Calculated properties

Crystal  Symmetry  Functional  Remark  V/N [Å³/atom]  experiment
Ti6CoNi2Pd3  Cmmm  HSE12  -  14.1  -
Ba2CaB2Se6  C2/m, no. 12  PET-OMAD-S (machine-learned potential)  -  26.5  -
ZrCoGe  P4/nmm, no. 129  PET-OMat-S (machine-learned potential)  -  15.9  -
CaMg3Ti4O12  Pm, no. 6  DFT-PBEsol  -  10.2  -
BaSr2Sc2O6  I4/mmm, no. 139  r²SCAN+D3(BJ)-ATM  -  15.7  -
FeCo2Ni4  Cm, no. 8  DFT-r2SCAN  -  10.7  -
MnNi3Zn2  P-3m1  DFT-PBEsol  -  11.5  -
K2CuAgHf2S6  Amm2, no. 38  PET-OMat-S (machine-learned potential)  -  22.5  -
BaReF6  R-3m, no. 166  DFT-HSE06  -  15.2  -
AgAu5Sn4Sb4  P-1  DFT-PBEsol  -  23.8  -
MoPt2Ag  P4/mmm, no. 123  DFT-r2SCAN  -  15.7  -
Ba3Zr2O7  I4/mmm, no. 139  DFT-PBEsol  -  15.8  -
Cr2SnSi3  C2, no. 5  PET-OMat-S (machine-learned potential)  -  13.7  -
Sc2MnRh3  Cmmm, no. 65  DFT-PBEsol  -  15.2  -
Fe2PdNi6  C2/m, no. 12  DFT-PBEsol  -  11.1  -
Zn2CdO3  Cmc21  PBEsol+D3  -  13.0  -
AlSb  P42/mnm  DFT-PBEsol  -  30.7  AlSb (F-43m): volume = 28.86 Å³/atom (diffraction)
Cs2K2TeSe  Imma, no. 74  DFT-HSE06  -  44.4  -
Ti3NbS8  P-3m1  rev-vdW-DF2  -  18.8  -
La4FeRuRh2Ge8  Cm  DFT-r2SCAN  -  20.2  -
IrCoGeO6  P-31m, no. 162  DFT-PBEsol  -  9.4  -
monoclinic Lu2O3  C2/m  DFT-PBEsol  -  12.7  Lu2O3 (I213): volume = 13.94 Å³/atom (diffraction)
Sn2O3  C2/m  r²SCAN+D3(BJ)  -  15.8  -
AlInO2  I4mm  DFT-HSE06  -  15.0  -
Ag16SiGe  C2/m  GFN1-xTB (tight binding)  -  18.5  -
thenardite-type cadmium orthosilicate  -  DFT-HSE06  -  12.6  -
Cr3Au5  Cmmm, no. 65  DFT-r2SCAN  not the ground state  17.1  -
K2TaNbO6  I4mm, no. 107  DFT (LDA)  -  12.3  -
Cs2CdF4  I4/mmm, no. 139  PET-OMat-S+D3(BJ) (machine-learned potential)  -  21.7  -
TaNb3Pt5  Imm2, no. 44  DFT-PBEsol  -  16.0  -
Ba3Mg2Cd2Au4  Imm2, no. 44  DFT-r2SCAN  -  27.1  -
Pt4AgPdGe2  Cm  DFT-HSE06  -  15.5  -